Computed values

Within DFT-HSE06, NbRuSi (space group P-6m2) ((10-10) biaxial strain, ε = +1%) is found to have a calculated band gap of 0.00 eV. Experimentally, unstrained NbRuSi (TiFeSi type, oI36, Ima2) has a band gap of 0 eV (a metal, no gap).

Na2ZrCl6 (space group I4/m) was studied in DFT (LDA), where its calculated band gap equals 3.39 eV.

Within DFT-HSE06, wurtzite BeO ((11-20) biaxial strain, ε = -0.75%) is found to have a calculated band gap of 9.64 eV. Experimentally, unstrained BeO (P63mc) has a band gap of 10.5 eV.

Pt2SeS (space group Fmmm) (-0.75% uniaxial strain along [100]) was studied in DFT-HSE06, where its calculated band gap equals 1.38 eV.

Within RS-DDH, rhombohedral MoS2 (sheared by +2.4% between the [1-100] and [0001] axes) is found to have a calculated band gap of 1.44 eV.

Within PBE0, ordered W0.75Mo0.25Se2 (space group P-6m2) ((0001) biaxial strain, ε = -2.4%) is found to have a calculated band gap of 2.20 eV.

BaScAu2 (space group P4/mmm) was studied in LDA+SOC, where its calculated band gap equals 0.00 eV.

Within DFT-PBEsol, MnPd2Pb (space group Fm-3m) (on the lattice of MnPd2Sn) is found to have a calculated band gap of 0.00 eV.

GaAl2B2N5 (space group Cm) (+3.6% shear strain between [001] and [010]) was studied in DFT-r2SCAN, where its calculated band gap equals 3.60 eV.

Within BLYP, LuCoH6 (space group R-3m) (with the lattice vectors of LaCoH6) is found to have a calculated band gap of 1.60 eV.

TlFeB2O6 (space group R-3) (on the lattice of InFeB2O6) was studied in LDA+U, where its calculated band gap equals 1.51 eV.

Within PBEsol+DMFT, HfTiZr2N (space group Pmmm) is found to have a calculated band gap of 0.00 eV.

Within HISS, Ba3SrCu4Sb4 (space group C2/m) (remark: doubtful) is found to have a calculated band gap of 0.51 eV.

CsAg (space group Pm-3m) was studied in DFT-HSE06, where its calculated band gap equals 0.00 eV.

Within DFT-r2SCAN, Cd2Hg2ZnS5 (space group I-4m2) (-1.5% biaxial strain in the (001) plane) is found to have a calculated band gap of 0.86 eV.

Hf3STe2Se3 (space group P1) was studied in HSE06+D3(BJ), where its calculated band gap equals 0.77 eV.

Within DFT-HSE06, RbAgSc2S4 (space group P-6m2) (with the lattice vectors of RbKSc2S4) is found to have a calculated band gap of 2.72 eV.

ordered Mg0.5Cd0.5Se (space group P-4m2) ((100) biaxial strain, ε = +0.75%) was studied in HISS, where its calculated band gap equals 2.67 eV.

V2MoO8 (space group Cmm2) (-1% uniaxial strain parallel to [100]) was studied in DD-r2SCANH, where its calculated band gap equals 2.71 eV.

Cd2Zn3Te5 (space group I-4m2) (+3.6% shear strain between [100] and [001]) was studied in rVV10, where its calculated band gap equals 0.47 eV. In experiments on Cd0.4Zn0.6Te (alloy, zincblende, F-43m), the optical gap is 1.7 eV (film, direct, thermally evaporated, annealed at 400 C in Ar, UV-VIS-NIR spectroscopy).

cotunnite-type PbBr2 (space group Pnma) was studied in DFT-r2SCAN, where its calculated band gap equals 3.55 eV. Measurements on it find a band gap of 4.1 eV (8 K, two-photon excitation spectroscopy).

Pd2AuSn2 (space group P-3m1) was studied in DFT (LDA), where its calculated band gap equals 0.00 eV.

Within optB88-vdW, TaNb3W2Zn2 (space group I4mm) is found to have a calculated band gap of 0.00 eV.

Within DD-r2SCANH, ordered Cd0.2Zn0.8Te (space group P3m1) is found to have a calculated band gap of 2.14 eV.

CaMoO4 (space group P4/nbm) was studied in DFT-r2SCAN, where its calculated band gap equals 3.32 eV. Measurements on CaMoO4 (tetragonal scheelite, I41/a) find a band gap of 3.79 eV (powder, UV-vis diffuse reflectance).

KTl2TaSe4 (space group I-42m) was studied in DD-r2SCANH, where its calculated band gap equals 3.45 eV.

Within DFT-HSE06, CaAuZn2Si (space group I4mm) is found to have a calculated band gap of 0.00 eV.

Within DFT-r2SCAN, Cu2CrS4 (space group P-42m) is found to have a calculated band gap of 0.37 eV.

Sc4TiO4 (space group I4/m) was studied in MS2, where its calculated band gap equals 0.00 eV.

half-Heusler TiPtGe (15 GPa) was studied in OFR2, where its calculated band gap equals 1.10 eV.

Within DSH, ordered Si0.5Sn0.5 (space group P6_3mc) ((0001) biaxial strain, ε = -1%) is found to have a calculated band gap of 0.92 eV.

Within GW (G0W0 from r2SCAN), MgZn2O3 (space group I4/mmm) (3 GPa) is found to have a calculated band gap of 3.69 eV. Experiment gives MgZn2O3 (alloy, P63mc) a band gap of 3.99 eV (film, optical transmission).